DFT results

Q: What does r2SCAN+rVV10 give for ordered Mg0.25Zn0.75GeAs2 (space group P1) (on the lattice of MgZn3Si4As8)?
A: The calculated direct gap Eg,dir is 0.906 eV.

Task: estimate the r²SCAN result for Ba2SrZn3O6 (space group C2).
Answer: mean interatomic distance between strontium and its 4 nearest neighbouring atoms 2.518 angstrom

Task: estimate the PBEsol result for YAgSe2 (space group C2/m) (-0.5% biaxial strain in the (010) plane).
Answer: total (electronic + ionic) dielectric constant 15.3

Task: estimate the vdW-DF3-opt2 result for Pb2ZnSnTe4 (space group P4mm).
Answer: cell volume per atom 31.4 Å³/atom

Task: estimate the r²SCAN result for Na2SnZrTe4 (space group P2/m).
Answer: cell volume per atom 30.8 Å³/atom

Q: What does HSE06 give for ordered Zr0.5Hf0.5Ru (space group P4/mmm) (remark: without LO-TO splitting)?
A: The highest Γ-point phonon frequency is 268 cm^-1.

Q: What does HSE06 give for Pt2ZnGa2 (space group P-3m1)?
A: The DOS within ~0.2 eV of EF is 0.232 states/eV per atom, the Voigt–Reuss–Hill shear modulus is 50.23 GPa, the Hill-averaged Young's modulus is 135.5 GPa, the elastic constant C11 is 202.5 GPa, the elastic constant C12 is 96.86 GPa and the elastic constant C13 is 125.6 GPa.

As measured, unstrained Ni3Sn (P63/mmc) has a band gap of 0 eV (metallic, no gap).
Q: What does HSE06 give for Ni3Sn (space group P63/mmc) (+1.6% biaxial strain in the (10-10) plane)?
A: The calculated E_gap is 0.00 eV.